Computed values

Ag4Cl2IBr [Aem2] | r²SCAN (remark: doubtful) | harmonic mean of the directional hole effective masses 0.753 m_0
TiAg2Al [Fm-3m] | HSE (remark: without LO-TO splitting) | highest Γ-point phonon frequency 231 cm-1
Sr2FeWO6 [Fm-3m], ↑↓↑↓ spin stacking of (001) planes | GGA-PBEsol | near-Fermi-level density of states (DOS, window half-width ≈ 0.4 eV) 0.506 states/eV per atom | maximum spin magnetic moment on a single atom 1.973 μ_B | total energy with respect to the ferromagnetically initialised solution 74.26 meV per Fe atom [observed: Sr2FeWO6 (P21/c): ordered moment = 3.86 μB (for Fe, 10 K, neutron powder diffraction)]
Y4CNS2 [P2/m] | r²SCAN | average volume per atom 18.3 Å^3/atom
MgSc3O [Cmcm] | r²SCAN | calculated band gap 0.00 eV
theta-TaN, ε_biax = -3.6% in the (10-10) plane | r²SCAN | c lattice constant 2.781 Å | mass density 15.86 g/cm³ | mean NN distance 2.170 Å | shortest Ta nearest-neighbour distance 2.170 Å | longest center-to-vertex distance in the Ta coordination polyhedron 2.208 Å | out-of-plane strain ε_⊥ for the (10-10) orientation 1.995 % [observed: unstrained TaN (P-6m2): a = 2.934, c = 2.883 Å (powder XRD refinement); unstrained TaN (hexagonal, P-62m): density = 14.1 g/cm³ (directly measured, not X-ray density)]
Rb2NbVS4 [P-6m2] | GGA-PBEsol | calculated direct band gap 0.412 eV
Pb6GeSi5 [P3m1], same cell size and shape as Sn6GeSi5 | r²SCAN | near-Fermi-level density of states (DOS, window half-width ≈ 0.4 eV) 0.203 states/eV per atom
Pd4Ag [R-3m], uniaxial strain ε = -2% along [11-20] | GGA-PBEsol | average volume per atom 14.8 Å^3/atom
Y4IrTe3 [Cmmm], P2/m-type ordering | OFR2 (remark: doubtful: a label or description may not fit the structure that was computed) | near-Fermi-level density of states (DOS, window half-width ≈ 0.4 eV) 0.645 states/eV per atom
RbCl2 [I4/mmm] | r²SCAN | CBM effective mass 1.50 m_0
InGaPSb [R3m], +3% uniaxial strain along [11-20] | r²SCAN | elastic strain energy 5.457 meV per atom | σ_uniaxial (tensile > 0) 2.093 GPa
Sr4Si3O10 [I4/mmm] | SevenNet-0 (machine-learned potential) | c44 103.2 GPa | polycrystalline Poisson's ratio ν (Hill average) 0.241 | longitudinal sound speed in the polycrystalline material 7.274 km s⁻¹ | polycrystalline shear wave velocity 4.250 km s⁻¹ | Debye temperature from elastic constants 631.0 K
MoCo5 [Cmmm] | GGA-PBEsol | longitudinal sound speed in the polycrystalline material 6.468 km s⁻¹ | polycrystalline shear wave velocity 3.596 km s⁻¹ | Debye temperature from elastic constants 537.9 K
Gd3Co2Zn [P4/mmm] | HSE (remark: without LO-TO splitting) | highest Γ-point phonon frequency 153 cm-1
In4Sn4Bi3Sb [P-43m] | PET-OMAD-S (machine-learned potential) | average volume per atom 32.0 Å^3/atom